formula & symmetry & functional & cell volume per atom [A^3/atom] & expt. \\
\hline
Ti2FeCoSb2 & R3m & r²SCAN & 17.3 & - \\
SmCo₉Si₄ & I4/mcm & r²SCAN & 12.2 & volume = 12.45 Å³/atom (diffraction) \\
SrFe31 & Fm-3m & r²SCAN & 12.2 & - \\
NdBiO$_{2}$Cl$_{2}$ & No. 99 & r2SCAN+rVV10 & 18.3 & - \\